First-principles data

With diffusion Monte Carlo on cohesion (with LDA's fixed nodes), we obtain for BaI2O6 [P-3] a DMC cohesive energy of 3.38 eV/atom.
With r2SCAN, we obtain for CdTlAs [R-3m] a V/N of 27.9 A^3/atom.
With r2SCAN+rVV10, we obtain for FeCuAsI [Cm] a mass density of 5.91 g/cm^3, an energy above the lowest-energy combination of other phases of 265 meV/atom and an atomization energy per atom of 3.32 eV/atom.
Calculations on LaYMgO4 [Pnma] with PET-MAD, harmonic, on a structure that the potential relaxed and DFT didn't yield a lowest zone-center optical phonon frequency (MLIP, imaginary shown as negative) of 59 cm⁻¹, a MLIP highest zone-center phonon frequency without the non-analytical correction of 616 cm⁻¹, a lowest phonon frequency at cell-doubling wavevectors from a machine-learning potential (negative if imaginary) of 41 cm⁻¹, a MLIP minimum phonon frequency ω_min (negative if imaginary, otherwise 0) of 0 cm⁻¹, a maximum phonon frequency (machine-learning potential) of 667 cm⁻¹ and a mean phonon frequency ⟨ω⟩ (MLIP) of 304 cm⁻¹.
With r2SCAN+rVV10, we obtain for VAlSeS3 [Cm] a formation energy of -0.99 eV/atom.
Calculations on ZnScNb2N5 [P2/m] with r2SCAN+rVV10 yield a magnetization M of 0.00 μB/atom.
Calculations on SrK3F5 [Cmc2_1] with r2SCAN yield a magnetization M of 0.00 μB/atom.
Calculations on FeCoHoCl7 [P-1] with r2SCAN+U+rVV10 yield a V/N of 25.2 A^3/atom.
With r2SCAN, we obtain for CuYLa2O5 [Pmmm] a magnetization M of 0.00 μB/atom.
With r2SCAN, we obtain for the Fe6SiB (1 2 0) surface [P2_1/m] a surface energy per unit area of 1.99 J/m².
With r2SCAN, we obtain for AlTi [Pmma] a mass density of 3.84 g/cm^3, an atomization energy per atom of 4.56 eV/atom and a density of states at the Fermi energy of 0.474 per eV per atom. In experiments on AlTi (L1_0, P4/mmm), the cohesive energy is 4.51 eV per atom. In experiments on AlTi (P4/mmm), the density is 3.8 g/cm³.
Calculations on WO2 [P2_1/m] (no spin) with r2SCAN yield a V/N of 12.5 A^3/atom. Measurements on WO2 (P21/c) find a volume of 11.09 Å³/atom (diffraction).
Calculations on ordered TiGe0.5Si0.5 [Pmc2_1] with r2SCAN yield a mass density of 5.32 g/cm^3, an energy above the lowest-energy combination of other phases of 29 meV/atom, an atomization energy per atom of 5.18 eV/atom and a density of states at the Fermi energy of 0.21 per eV per atom.
With r2SCAN+U+rVV10, we obtain for VTa2O7 [P2_1/c] (remark: the magnetic order is undecided) a magnetization M of 0.10 μB/atom.
Calculations on Yb3MnAsF5 [P63mc] with r2SCAN+U yield a V/N of 16.3 A^3/atom.
With r2SCAN+rVV10, we obtain for SiSO4 [P1] a V/N of 13.5 A^3/atom.
Calculations on MgGeP2 [I-42d] with r2SCAN+rVV10 yield a B0 of 73 GPa.
With r2SCAN+U, we obtain for Al2MnCaO6 [P2_1/c] (remark: the magnetic order is undecided) a magnetization M of 0.30 μB/atom.
Calculations on Mg3GeO5 [R-3m] with r2SCAN yield a magnetization M of 0.00 μB/atom.
With r2SCAN+U+rVV10, we obtain for FeNbO2F4 [P21/c] a formation energy of -2.87 eV/atom.
Calculations on CaAs2O6 [P-31m] with r2SCAN yield a B0 of 133 GPa.
Calculations on CaPtW3O12 [R-3] with HSE06 yield a calculated Eg^dir of 3.86 eV and a bandgap calculated with spin–orbit coupling (SOC) of 3.66 eV.
Calculations on Mg5ZnTi4V2N12 [C2/m] with r2SCAN yield a modulus of rigidity of 144 GPa and an E-modulus of 345 GPa.
Calculations on Be4CaCN2 [R-3m] with r2SCAN yield a B0 of 180 GPa.